First-principles data

Compound	Space group	Case	experiment	Functional	Remark	Computed VBM–CBM gap [eV]
RhCu2Al4	Cmmm	biaxially strained by +1% in the (001) plane	-	r²SCAN	-	0.00
NaBiPb2O6	C2/m	-	-	HSE06	-	1.48
HfVSe3Te	Pm	ISPIN = 1	-	LDA	-	0.00
stannite-type Cu2HgSnTe4	-	ε_[001] = +1.2%, uniaxial	-	HSE06	-	0.34
PrNiSi	P4/nmm	-	-	r²SCAN+SOC	4f levels left out	0.00
KTlI2	R-3m	at 4 GPa	-	DD-RSH-CAM	-	4.14
TiCoSi	P-62m	applied [11-20]–[0001] shear of +1.5%	-	PBEsol	-	0.00
CaSnO3	R-3	-1.5% biaxial strain in the (0001) plane	unstrained CaSnO3 (R-3): band gap 4.4 eV (powder, optical absorption)	HSE06	-	5.03
Tl2NbO3F	I4mm	under uniaxial strain of -1.5% in the [100] direction, other dimensions fixed	-	M06-2X	-	5.84
lapieite (CuNiSbS3)	-	biaxially strained by -1% in the (001) plane	-	HSE06	-	1.38
Mg5NiIn	P4/mmm	-	-	HSE06	-	0.00
RuPd2Au6	Immm	-	-	GAM	-	0.00
ScBi2FeO6	R-3	using the TiBi2FeO6 cell parameters	-	vdW-DF-C09	doubtful: the gap is so narrow that the bands may be crossed or inverted	0.11
CuPd5Cd2	I4/mmm	on the lattice of AgPd5Cd2	-	MVS	-	0.00
GaIn2AlN4	P4/mmm	-	-	HSE06	doubtful	0.26
Sc6In2CN	P4/mmm	applied [110]–[001] shear of +1.5%	-	PBEsol	-	0.00